First-principles data

crystal, space group, system, theory, remark, calculated band-gap energy [eV], observed
Ta2MgO6, #150, -, HSE06, -, 5.19, Ta2MgO6 (P42/mnm): band gap = 4.28 eV (absorption edge in optical transmission)
Hf4CsN5, #11, -, HSE06, -, 0.00, -
Pb2Mn3O8, R-3m, -, r2SCAN+U+rVV10, -, 1.63, -
(As4S6)(S8)3, P1, -, r2SCAN+D4, -, 2.40, -
ReMo5CuCa17O36, #1, -, HSE06, -, 1.68, -
ZrTaSi2AsSe, P4/nmm, -, r²SCAN, -, 0.00, -
Ba4Na2O5, #164, -, r2SCAN+rVV10, -, 2.64, -
Sn3Ga4Zr10, #157, -, r²SCAN, -, 0.00, -
Rb2Sr2GeNb2O10, #123, -, r²SCAN, -, 1.45, -
SnLa2Te, #166, -, r²SCAN, -, 0.00, -
ordered In0.5Al0.5F3, #225, -, r²SCAN, -, 6.07, -
MnNiO3, #73, -, HSE06, -, 1.84, "MnNiO3 (rhombohedral, R-3): band gap = 2.2 eV (nanostructure, UV-visible absorption)"
ZnSiP2, #33, -, HSE06, -, 2.22, "ZnSiP2 (chalcopyrite, I-42d): band gap = 2.13 eV (300 K, pseudodirect, undoped)"
FrLi3Al8Sb4Te8, P1, -, HSE06, -, 1.72, -
Dy2O4, #12, -, HSE06, 4f levels left out, 5.66, -
Al5Si18C20PN4, #6, -, HSEsol, -, 2.40, -
IrP2O6, #15, -, HSE06, -, 3.37, -
AlGeTe, #166, -, HSE06, -, 1.24, -
Sm3Si6N11, #100, -, HSE06, 4f levels left out, 4.19, -
Cd2GeS4, #227, -, r²SCAN, -, 0.10, -
TaNbC, P21/m, -, r²SCAN, -, 0.00, -
Sn2Mg3KSb3O15, #147, -, HSE06, -, 4.37, -
Sc3SiSe2, C2/c, -, HSE06, -, 0.00, -
ordered Hg0.5Cd0.5Te0.5Se0.5, #24, start: r²SCAN, GW (G0W0 from r2SCAN), -, 0.55, -